Simulation summary

compound	space group	case	experimental value	method	remark	result
HfWCN	P3m1	-	-	r2SCAN	-	formation energy -0.7 eV per atom
hexagonal GaN	-	-	highest zone-centre phonon 692 cm⁻¹ (300 K, inelastic x-ray scattering)	PET-OMAD-S (machine-learned potential)	without LO-TO splitting	highest zone-center phonon frequency 674 cm⁻¹
cubic ZnS	-	+3% [001] uniaxial strain	unstrained ZnS (sphalerite, F-43m): band gap 3.6 eV (at Γ)	GW (G₀W₀@PBE)	-	theoretical band gap 3.3 eV
IrO2	P42/mnm	+1.2% biaxial strain in the (001) plane	unstrained IrO2 (rutile, P42/mnm): band gap 0 eV (metallic, no gap)	PBEsol	-	theoretical band gap 0.0 eV
FeSi-type ReSi	-	-	band gap 0 eV (FeSi type, a metal, no gap)	SCAN	-	theoretical band gap 0.0 eV
TiMoN (titanium molybdenum nitride)	I4₁md	-	-	PBEsol	-	elastic constant C33 182.1 GPa; elastic constant C44 91.86 GPa; Poisson's ratio (Hill average) 0.299; longitudinal speed of sound in a polycrystal 6.619 km/s; transverse speed of sound in a polycrystal 3.542 km/s; elastic Debye temperature 517.0 K
WMoCAl	P3m1	-	-	MACE-MPA-0 (machine-learned potential)	without LO-TO splitting	highest zone-center phonon frequency 478 cm⁻¹
Nb-Rh compound NbRh	P6₃/mmc	-	-	PW91	-	density of states within about 0.2 eV of the Fermi level 0.835 states/eV per atom; mean Fermi velocity 4.051 10⁵ m/s
L12 Ni₃Ge	-	+2.4% [111] uniaxial strain	-	r2SCAN	doubtful	density of states within about 0.2 eV of the Fermi level 0.498 states/eV per atom
zinc-blende CdS	F4̄3m	under biaxial strain of +3% in the (001) plane	unstrained CdS (sphalerite, F-43m): band gap 2.42 eV (298 K)	HSE06@PBE	-	theoretical smallest direct gap 1.853 eV
rock-salt CaS	Fm3̄m	-	volume 23.03 Å³/atom (diffraction)	MACE-MPA-0 (machine-learned potential)	-	volume 23 Å³ per atom
hexagonal diamond Si	P63/mmc	+0.75% shear strain between [1-100] and [11-20]	-	modified Tersoff (force field)	-	lowest optical phonon at the zone centre (negative if imaginary) 183.8 cm⁻¹